Computed values

Calculations on Cd3Zn3Se2Te4 (P3m1) (+2% axial strain in the [1-100] direction) with HSE06@PBE yield a calculated band gap of 0.80 eV.

With DFT-PBEsol, we obtain for a freestanding sheet of HfS2 (hafnium disulphide) (in-plane strain: +2.25%, biaxial) a calculated band gap of 1.37 eV.

With DFT-PBE, we obtain for In2Ga3AlN6 (P3m1) (biaxial ε∥ = +1.6%, (11-20) plane) a calculated band gap of 0.28 eV.

Calculations on GaAl2N3 (P-3m1) (biaxial ε∥ = +2.4%, (10-10) plane) with GW (G0W0@PBEsol) yield a calculated band gap of 3.65 eV. As measured, GaAl2N3 (alloy, P63mc) has a band gap of 4.87 eV (film, optical transmittance and reflectance).

With DFT-HSE06, we obtain for InAl2P3 (P3m1) (biaxial ε∥ = -1.2%, (0001) plane) a calculated band gap of 1.87 eV.

Calculations on wurtzite beryllia (P63mc) (+1.6% axial strain in the [0001] direction) with GW (G0W0@LDA) yield a calculated band gap of 10.54 eV. Measurements on unstrained BeO (wurtzite, P63mc) find a band gap of 10.59 eV.

Calculations on ordered Mg0.5Zn0.5SnO3 (R3) (biaxial ε∥ = -2%, (0001) plane) with DFT-PBEsol yield a calculated band gap of 2.13 eV.

Calculations on AuCuSn2 (P3m1) (-3.6% biaxial strain in the (0001) plane) with DFT-PBE yield a calculated band gap of 0.00 eV.

With GW (G0W0@LDA), we obtain for GaP (gallium(III) phosphide) a calculated band gap of 2.27 eV. Measurements on it find a band gap of 2.25 eV (zincblende, 300 K).

With DFT-r2SCAN, we obtain for CrSi2 (P6422) a calculated band gap of 0.58 eV. In the lab, it shows a band gap of 0.4 eV (hexagonal C40, quoted from earlier experiments).

With PBE+D3(BJ), we obtain for RbPb2Cl5 (I4/mcm) (at 3 GPa) a calculated band gap of 3.55 eV. Experiment gives RbPb2Cl5 (monoclinic, P21/c) at ambient pressure a band gap of 4.83 eV.

Calculations on Ge2BiSb3Te8 (Pm) ([100], [010] shear strain component = +4.5%) with HSE03 yield a calculated band gap of 0.00 eV.